Computed values

With DFT-PBEsol, we obtain for RuO2 (ruthenia) (Pa-3, cubic) a density of states within about 0.4 eV of the Fermi energy of 0.486 states/eV per atom and an E − E_rutile of 45.72 meV per atom.
Calculations on ordered Ta0.5Nb0.5Bi (Imm2, orthorhombic) with DFT-PBEsol yield a volume of 22.4 Å^3/atom.
Calculations on AgO (argentic oxide) (P42/mmc, tetragonal) (-0.8% isotropic strain within the (001) plane) with PET-OMAD-S (machine-learned potential) yield a strain energy per atom of 0.450 meV per atom and an average of the two in-plane principal stresses (tension taken as positive) of -0.626 GPa.
With DFT (LDA), we obtain for SrSO3 (strontium sulphite) (P21/m, monoclinic) a calculated band-gap energy of 4.29 eV.
With rev-vdW-DF2, we obtain for AuScAsCl (P3m1) a density of states within about 0.2 eV of the Fermi energy of 0.827 states/eV per atom.
Calculations on La2ScAl3O9 (Cmmm) (at 2 GPa) with DFT-PBE yield a maximum first-shell Sc–neighbour separation r_max of 2.659 Å and a change in cell volume of -1.003 %.
With vdW-DF-C09, we obtain for barium manganese iridium arsenide (BaMnIrAs2) (I-4m2, tetragonal) a volume of 20.6 Å^3/atom.
With DFT-PBEsol, we obtain for an ultrathin sheet of Ge2PBr (isotropic in-plane strain of +2%) a calculated band-gap energy of 0.95 eV.
Calculations on Ga2S2Te (I41md, tetragonal) (+0.8% isotropic strain within the (001) plane) with DFT-PBEsol yield a strain energy per atom of 0.474 meV per atom and an average of the two in-plane principal stresses (tension taken as positive) of 0.501 GPa.
With PET-OMAD-S (machine-learned potential), we obtain for HfSi3O8 (P2/m, monoclinic) a volume of 8.9 Å^3/atom.
With PET-OMat-S (machine-learned potential), we obtain for YNi2Si2 (I4/mmm) a volume of 14.9 Å^3/atom. As measured, it has a volume of 14.97 Å³/atom (diffraction).
With DFT-PBEsol, we obtain for sodium tungsten nitride (Na3WN3) (Cc, monoclinic) (remark: doubtful) a mh* (harmonic average over directions) of 3.083 m0.
With DFT-PBE, we obtain for molybdenum titanium chromium nitride (Mo2TiCrN4) (P2/m, monoclinic) a formation energy from the elements of -0.60 eV atom⁻¹.
Calculations on HgSiNP (P3m1, trigonal) with DFT-PBE yield a softest optical mode frequency at q = 0 (negative if unstable) of 63.16 1/cm.
With DFT-PBEsol, we obtain for LuYO3 (P3m1) (+1% uniaxial strain along [11-20]) a calculated band-gap energy of 4.31 eV.
With DFT-PBEsol, we obtain for ordered Ga0.75Al0.25P (Cm, monoclinic) ((010) biaxial strain, ε∥ = +2%, ε⊥ = 0) a mh* (harmonic average over directions) of 0.231 m0, a strain energy per atom of 9.715 meV per atom and an average of the two in-plane principal stresses (tension taken as positive) of 3.848 GPa.